Computed values

CuWO3F2 (P21/m), substitutional silver impurity at the copper site, 1 out of 4 by GGA-PBEsol → substitution energy E_sub 1.20 eV
VZn3Ga3 (R-3m) by HSEsol → theoretical bandgap energy 0.00 eV
CaCu2O3 (100) surface (Pmmn), 6.1 Å slab by SG4 → work function 3.80 eV
Ba6SnGeO2 (Fm-3m) by LDA → elastic Debye temperature θD 234.2 K
Mg3Ga2Si3N8 (P-4), substitutional aluminum impurity at the gallium site (site 1 of 2), 1 out of 4 by HSE → theoretical widest band gap in the vicinity of the Fermi level 4.169 eV, theoretical HOMO-LUMO energy gap ΔEHL 4.169 eV
HfCrAl4 (Pmma), neutral vacancy on the chromium sublattice, 24-atom simulation cell, with respect to the elemental phases by r2SCAN+rVV10 → E_form -0.17 eV
Sr2Ag3Zn4Sn (P-4m2), neutral vacancy on the silver sublattice (4-fold site), 30-atom simulation cell, with respect to the elemental phases by HSE (remark: doubtful: it includes the strain energy of another functional's geometry) → E_form 0.48 eV
YCuSb2 (100) surface (P4/nmm), 6.4 Å slab by r²SCAN → work function 4.31 eV
WRuGe2 (Fm-3m) by PET-MAD-S 1.6 (machine-learned potential) → V/N 14.3 A^3/atom
K3CrO8 (I-42m) by OFR2 → theoretical widest band gap in the vicinity of the Fermi level 1.940 eV, theoretical HOMO-LUMO energy gap ΔEHL 1.940 eV
ZrTiSe3Te (Pm), substitutional antimony impurity at the tellurium site (next to 2 Ti and 1 Zr), 1 out of 4 by optB88-vdW (remark: doubtful: it includes the strain energy of another functional's geometry) → substitution energy E_sub 1.13 eV
K8Na3Tl13 (R-3m), neutral vacancy on the potassium sublattice (12-fold site), 24 atoms per supercell by HISS → DOS within ~0.4 eV of EF 0.441 states/eV per atom
HfTi2PtAu2Al3 (Amm2) by LAK → theoretical bandgap energy 0.00 eV
MnNi2, (001) slab, approximately 11 Å thick, {100} in cubic notation, with cobalt replacing the outermost manganese by BEEF-vdW → work function 4.90 eV
Cr3C2 (Cmcm), substitutional tungsten impurity at the chromium site (site 1 of 2), 1 out of 18 by HSE03+SOC → DOS within ~0.4 eV of EF 0.544 states/eV per atom
CoNiGe (P-62m), (10-10) surface, 22.8 Å film by r²SCAN → average nearest-neighbor distance 2.384 Å, vertical distance between the film's topmost and bottommost nuclei 21.28 Å, shortest interatomic contact 2.334 Å
La2Pd3ZnGe4 (C222), substitutional tin impurity at the germanium site (site 2 of 3), 1 out of 12 by r²SCAN → lattice parameter along the a axis 6.141 Å, lattice parameter b 6.152 Å, c-axis lattice parameter 10.46 Å, ⟨dNN⟩ (dopant site, 4-fold coordination) 2.639 Å, volume change per atom 1.308 %
LaAuSi (P63/mmc), neutral vacancy on the silicon sublattice, 24-atom simulation cell, with respect to the elemental phases by r2SCAN+SOC (remark: doubtful: it includes the strain energy of another functional's geometry) → E_form 2.07 eV
Mn2GeI6 (P-31m), two-dimensional structure, 1 monolayer by HSEsol (remark: not the ground state) → highest spin magnetic moment among all atomic sites 4.535 μ_B
UCuSb2 (100) surface (P4/nmm), 6.4 Å slab by rMS-RPBEl (remark: doubtful: it includes the strain energy of another functional's geometry) → surface formation energy 0.92 J m⁻²
Sc2GaAlN4 (Pm), substitutional cadmium impurity at the gallium site, 1 out of 4 by DD-RSH-CAM → theoretical widest band gap in the vicinity of the Fermi level 2.083 eV, theoretical HOMO-LUMO energy gap ΔEHL 1.916 eV, net spin magnetization integrated over the cell 1 μ_B, highest spin magnetic moment among all atomic sites 0.602 μ_B
CoSn (10-10) surface (P63/mmc), 6.7 Å slab by LDA → theoretical bandgap energy 0.00 eV; vs experiment: bulk CoSn (P6/mmm): band gap 0 eV (metallic, no gap)
MgSnAt4, neutral vacancy on the tin sublattice in a sheet, 36 atoms per supercell by r²SCAN → theoretical widest band gap in the vicinity of the Fermi level 2.154 eV, theoretical HOMO-LUMO energy gap ΔEHL 0.000 eV
kesterite Cu2ZnSnSe4 (I-4), Zr substituting for Sn, 1 in 5 by HSE → theoretical widest band gap in the vicinity of the Fermi level 1.065 eV, theoretical HOMO-LUMO energy gap ΔEHL 1.065 eV; vs experiment: undoped Cu2ZnSnSe4 (tetragonal (kesterite or stannite), I-4): band gap 0.93 eV (300 K, spectroscopic ellipsometry)